formula	symmetry	theory	result	observed
tetragonal MgGa2Ge	P4/mmm	MS-B86bl	density of states within about 0.2 eV of the Fermi energy 0.418 states/eV per atom	-
trigonal PbZn3Se3Te	P3m1	PBEsol	E_form -0.5 eV per atom	-
cubic TaNi3	Pm-3n	HISS	V/N 12 A^3/atom	TaNi3 (Pmmn): volume = 12.22 Å³/atom (diffraction)
Sc5N4	R-3m	vdW-DF3-opt2	E_form -2.0 eV per atom	-